DFT results

FeScO3 in R32 by PBEsol0 → calculated smallest direct gap 4.768 eV, largest spin moment on one atom 3.947 μB; vs expt.: FeScO3 (R3c): ordered moment = 3.71 μB (for Fe, roughly, at 5 K)
trigonal GeBi₃SbTe₇ in #156 by r²SCAN+rVV10 → calculated smallest direct gap 0.510 eV
zinc-blende GaAs in #216, at 4 GPa by mBJ → calculated smallest direct gap 1.562 eV; vs expt.: GaAs (sphalerite, F-43m) at ambient pressure: band gap = 1.42 eV (298 K)
MgGa2GeN4 in I-4, -1.5% biaxial strain in the (110) plane by PBEsol+D3(BJ) → calculated smallest direct gap 1.996 eV
rhombohedral BiSbSTe₂ in #160 by PBE+D3(BJ) → calculated smallest direct gap 0.164 eV
elpasolite Rb2KGaF6 in Fm-3m by HSE06 hybrid DFT → calculated smallest direct gap 8.079 eV
cubic perovskite CsCaBr3 in Pm-3m by HSE06@PBE → calculated smallest direct gap 5.810 eV
cubic CdS in #225, at the lattice parameters of CaS by PBE0 → calculated smallest direct gap 2.359 eV; vs expt.: unstrained CdS (P63mc): band gap = 2.42 eV (bulk)